Task: estimate the DFT-r2SCAN result for tetragonal LiCd2ScTe4 (space group #121).
Answer: Voigt–Reuss–Hill shear modulus 9.98 GPa, E_Hill 27.13 GPa, elastic stiffness c11 41.14 GPa, elastic stiffness c12 28.23 GPa and elastic stiffness c13 27.95 GPa

Task: estimate the SevenNet-0 (machine-learned potential) result for tetragonal Tl2Li2SeTe (space group #99) (remark: without LO-TO splitting).
Answer: highest phonon wavenumber at q = 0 (without LO–TO splitting) 271 cm⁻¹

Q: What does PET-OMat-S (machine-learned potential) give for Cs4Au2SbP (space group Amm2) (remark: without LO-TO splitting)?
A: The highest phonon wavenumber at q = 0 (without LO–TO splitting) is 286 cm⁻¹.

Task: estimate the DFT-r2SCAN result for monoclinic Ta2TiO6 (space group #8).
Answer: formation energy -3.07 eV per atom

Task: estimate the DFT-PBEsol result for LiVPO5 (space group Pnma).
Answer: volume 10.4 Å³ per atom

Q: What does DFT-PBEsol give for rhombohedral Co4Cu (space group #166)?
A: The DOS within ~0.2 eV of E_F is 0.914 states/eV per atom, the spin polarisation of the electronic states near the Fermi level is -64.61 % and the largest local magnetic moment (spin contribution) is 1.644 Bohr magnetons.

Q: What does DFT-PBEsol give for tetragonal ordered Cd0.4Hg0.6Se (space group #119)?
A: The formation energy is -0.34 eV per atom.

When Au3Cu (Pm-3m) is measured, the volume is 15.76 Å³/atom (diffraction).
Q: What does DFT-PBEsol give for orthorhombic Au3Cu (space group #59)?
A: The volume is 15.7 Å³ per atom.

Q: What does rev-vdW-DF2 give for orthorhombic SnAsSe (space group #52)?
A: The formation energy is -0.17 eV per atom.

Task: estimate the r²SCAN+D3(BJ) result for Ta2WTe3S3 (space group Cm).
Answer: volume 22.8 Å³ per atom

Task: estimate the CAM-B3LYP result for orthorhombic Au2ScInS4 (space group #17).
Answer: calculated bandgap 4.73 eV

Task: estimate the PET-MAD-S 1.6+D3(BJ) (machine-learned potential) result for trigonal Hf2Pt2S3Se5 (space group #156) (+1% strain applied along the [1-100] axis).
Answer: E(ε) − E(0) 0.833 meV per atom and uniaxial stress σ (positive in tension) 1.188 GPa

Q: What does DFT-PBEsol give for MgHgBeS3 (space group P3m1) (remark: doubtful)?
A: The mean electronic dielectric constant ε_∞ is 6.185 and the zero-frequency electronic refractive index (directional average) is 2.487.

Q: What does r²SCAN+D3(BJ)-ATM+SOC give for orthorhombic BaCa2Sn (space group #63) (+0.8% isotropic strain within the (001) plane)?
A: The volume is 39.3 Å³ per atom.

Q: What does DFT-HSE06 give for tetragonal Cs2HfBr5I (space group #107) (+2% isotropic strain within the (110) plane) (remark: doubtful)?
A: The effective mass of electrons is 1.62 m0.

In the lab, C7H7ClO4 (P-1) shows a volume of 10.36 Å³/atom (120 K, diffraction).
Task: estimate the PET-OMat-S+D3(BJ) (machine-learned potential) result for triclinic C7H7ClO4 (space group #2).
Answer: volume 10.1 Å³ per atom